First-principles data

orthorhombic Cd2SnO4 [No. 70] | DFT-r2SCAN | formation energy -1.38 eV per atom
monoclinic Sn3ZrS3Se5 [No. 8] | r2SCAN+D3(BJ) (remark: doubtful: the gap is so narrow that the bands may be inverted) | directionally averaged hole effective mass (harmonic mean) 0.445 m₀
tetragonal MnB [No. 141] | AM05 (remark: doubtful: it includes the strain energy of another functional's geometry) | formation energy -0.54 eV per atom; vs experimental value: MnB (Pnma): formation enthalpy = -75.31 kJ/mol (298 K)
rhombohedral Cs3In3Sb2 [No. 166] | DFT-HSE06 (remark: doubtful: the average over energy may be far from the value at the Fermi level itself, and can even change the other way) | density of electronic states g(E) within roughly 0.2 eV on either side of the Fermi level 0.921 states/eV per atom
Sn5Ge3O8 [P4mm], +2.4% biaxial strain in the (001) plane, other dimensions held | rev-vdW-DF2 | directionally averaged hole effective mass (harmonic mean) 2.365 m₀ | ΔE vs. the undeformed cell 9.886 meV/atom | mean in-plane normal stress in the tension-positive convention 4.068 GPa
tetragonal Hf2CoN2 [No. 139] | MACE-MPA-0 (machine-learned potential) (remark: without LO-TO splitting) | highest phonon wavenumber at q = 0 (without LO–TO splitting) 458 cm^-1
cubic PdSi [No. 221], under 3 GPa | PBEsol+DMFT | largest long-lived d-shell local moment in the paramagnetic state 0.000 Bohr magnetons | largest equal-time local magnetic moment of any d shell 0.748 Bohr magnetons | quasiparticle mass enhancement 1.009
monoclinic GeSi7C2 [No. 8] | PET-OMat-S (machine-learned potential) | Debye temperature from elastic constants 650.0 K
6R-TaS2 [No. 160] | r2SCAN-L | density of electronic states g(E) within roughly 0.2 eV on either side of the Fermi level 0.601 states/eV per atom
cubic CaTiF6 [No. 225], +1% isotropic strain within the (001) plane | DFT-HSE06 | atomic volume 18.0 Å3/atom; vs experimental value: unstrained CaTiF6 (R-3m): volume = 16.99 Å³/atom (diffraction)
monoclinic In6AlAs2P5 [No. 8] | SevenNet-0 (machine-learned potential) | bulk modulus B0 58 GPa
cubic VPt [No. 221] | DFT-PBEsol | formation energy -0.20 eV per atom